First-principles data

HSE predicts that cubic SnCuAuMg (F4̄3m, No. 216) (fixed MgNiCuSn cell) (remark: without LO-TO splitting) has a maximum zone-center phonon frequency (no LO-TO splitting) of 285 1/cm.

r²SCAN gives rhombohedral Co₃La₂Ge (R3̄m, No. 166) (remark: without LO-TO splitting) a maximum zone-center phonon frequency (no LO-TO splitting) of 248 1/cm.

rVV10 gives Zn4Se3Te (Pmm2) (+3.6% shear strain between [100] and [001]) (remark: without LO-TO splitting) a maximum zone-center phonon frequency (no LO-TO splitting) of 223 1/cm.

GGA-PBEsol predicts that Zr7Cr (Cmmm) (on the lattice of Ta7Cr) (remark: without LO-TO splitting) has a maximum zone-center phonon frequency (no LO-TO splitting) of 244 1/cm.

CHGNet 0.3.0 (machine-learned potential) gives TaW5 (Cmmm) (at 6 GPa) (remark: without LO-TO splitting) a maximum zone-center phonon frequency (no LO-TO splitting) of 132 1/cm.

LDA predicts that cubic InIrTiMg (F4̄3m, No. 216) (remark: without LO-TO splitting) has a maximum zone-center phonon frequency (no LO-TO splitting) of 315 1/cm.

r2SCAN+D3(BJ) predicts that orthorhombic iodine monobromide (IBr) (Cmcm, No. 63) (fixed ICl cell) (remark: without LO-TO splitting) has a maximum zone-center phonon frequency (no LO-TO splitting) of 192 1/cm.

GGA-PBEsol gives orthorhombic MoVSi₂ (Pmm2, No. 25) (remark: without LO-TO splitting) a maximum zone-center phonon frequency (no LO-TO splitting) of 446 1/cm.

HSE gives tetragonal SnKO₃ (P4mm, No. 99) (remark: without LO-TO splitting) a maximum zone-center phonon frequency (no LO-TO splitting) of 669 1/cm.

Tersoff (force field) predicts that orthorhombic Ge₃Si (Pmma, No. 51) (remark: without LO-TO splitting) has a maximum zone-center phonon frequency (no LO-TO splitting) of 435 1/cm.

r²SCAN gives hexagonal Ag₃Pt₂Sr (P6/mmm, No. 191) (remark: without LO-TO splitting) a maximum zone-center phonon frequency (no LO-TO splitting) of 225 1/cm.

r²SCAN gives AgSO4 (P-1) (+1.5% biaxial strain in the (010) plane) (remark: without LO-TO splitting) a maximum zone-center phonon frequency (no LO-TO splitting) of 1104 1/cm. As measured, unstrained AgSO4 (beta, monoclinic CuSO4-related, P21/c) has a highest zone-centre phonon of 1184 cm⁻¹ (powder, Raman spectroscopy).

PET-OMat-S (machine-learned potential) gives tetragonal Pt₄Mo (I4/m, No. 87) (remark: without LO-TO splitting) a maximum zone-center phonon frequency (no LO-TO splitting) of 166 1/cm.

PET-OMat-S (machine-learned potential) predicts that orthorhombic Pb₄MgSeTe₄ (Imm2, No. 44) (fixed MgHg₄SeTe₄ cell) (remark: without LO-TO splitting) has a maximum zone-center phonon frequency (no LO-TO splitting) of 419 1/cm.

r2SCAN+D3(BJ) predicts that perovskite yttrium scandate (remark: without LO-TO splitting) has a maximum zone-center phonon frequency (no LO-TO splitting) of 675 1/cm.

PET-MAD-S 1.6+D3(BJ) (machine-learned potential) predicts that rhombohedral Bi₂MgTe₄ (R3̄m, No. 166) (remark: without LO-TO splitting) has a maximum zone-center phonon frequency (no LO-TO splitting) of 215 1/cm.

r2SCAN+D3(BJ) gives monoclinic GaIn₃Se₃S (Cm, No. 8) (remark: without LO-TO splitting) a maximum zone-center phonon frequency (no LO-TO splitting) of 287 1/cm.

GGA-PBEsol gives TiVMoRu (F-43m) (remark: without LO-TO splitting) a maximum zone-center phonon frequency (no LO-TO splitting) of 285 1/cm.

r²SCAN predicts that Ba2CuZn (R3m) (at 4.5 GPa) (remark: without LO-TO splitting) has a maximum zone-center phonon frequency (no LO-TO splitting) of 159 1/cm.

r²SCAN predicts that tetragonal Al₂Ru₃Mo (P4/mmm, No. 123) (fixed MoRu₃Si₂ cell) (remark: without LO-TO splitting) has a maximum zone-center phonon frequency (no LO-TO splitting) of 370 1/cm.

r²SCAN predicts that AlInGa2As3Sb (Amm2) (+1.5% biaxial strain in the (001) plane) (remark: without LO-TO splitting) has a maximum zone-center phonon frequency (no LO-TO splitting) of 316 1/cm.

PET-MAD-S 1.6 (machine-learned potential) predicts that In2B3Sb5 (R3m) (remark: without LO-TO splitting) has a maximum zone-center phonon frequency (no LO-TO splitting) of 607 1/cm.

HSE gives tetragonal InCaSr₂O (P4/mmm, No. 123) (remark: without LO-TO splitting) a maximum zone-center phonon frequency (no LO-TO splitting) of 331 1/cm.

r²SCAN gives Ru2AlSi2 (P-3m1) (on the lattice of Co2AlSi2) (remark: without LO-TO splitting) a maximum zone-center phonon frequency (no LO-TO splitting) of 550 1/cm.

GGA-PBEsol gives rhombohedral In₇P₄Sb₃ (R3m, No. 160) (remark: without LO-TO splitting) a maximum zone-center phonon frequency (no LO-TO splitting) of 310 1/cm.

SevenNet-l3i5 (machine-learned potential) predicts that orthorhombic Al₄Rh₃W (Pmmm, No. 47) (remark: without LO-TO splitting) has a maximum zone-center phonon frequency (no LO-TO splitting) of 366 1/cm.

GGA-PBEsol predicts that chalcopyrite CdSnAs2 (I-42d) (+2% uniaxial strain along [110]) (remark: without LO-TO splitting) has a maximum zone-center phonon frequency (no LO-TO splitting) of 220 1/cm.

HSE gives orthorhombic Ga₃V₂Ti (Cmmm, No. 65) (remark: without LO-TO splitting) a maximum zone-center phonon frequency (no LO-TO splitting) of 322 1/cm.

r2SCAN+D3(BJ) predicts that monoclinic SrN₃Cl (P2₁/m, No. 11) (remark: without LO-TO splitting) has a maximum zone-center phonon frequency (no LO-TO splitting) of 2169 1/cm.

r²SCAN gives monoclinic AlGaIn₂P₃Sb (Cm, No. 8) ((001)-plane biaxial strain: +2%, cell clamped out of plane) (remark: without LO-TO splitting) a maximum zone-center phonon frequency (no LO-TO splitting) of 360 1/cm.

MACE-MPA-0 (machine-learned potential) gives orthorhombic Cd₃MnO₄ (Pmmm, No. 47) (fixed MgCd₃O₄ cell) (remark: without LO-TO splitting) a maximum zone-center phonon frequency (no LO-TO splitting) of 440 1/cm.

HSEsol gives L12 Mn₃Ge (-1% equibiaxial strain in (001)) (remark: doubtful; without LO-TO splitting) a maximum zone-center phonon frequency (no LO-TO splitting) of 235 1/cm.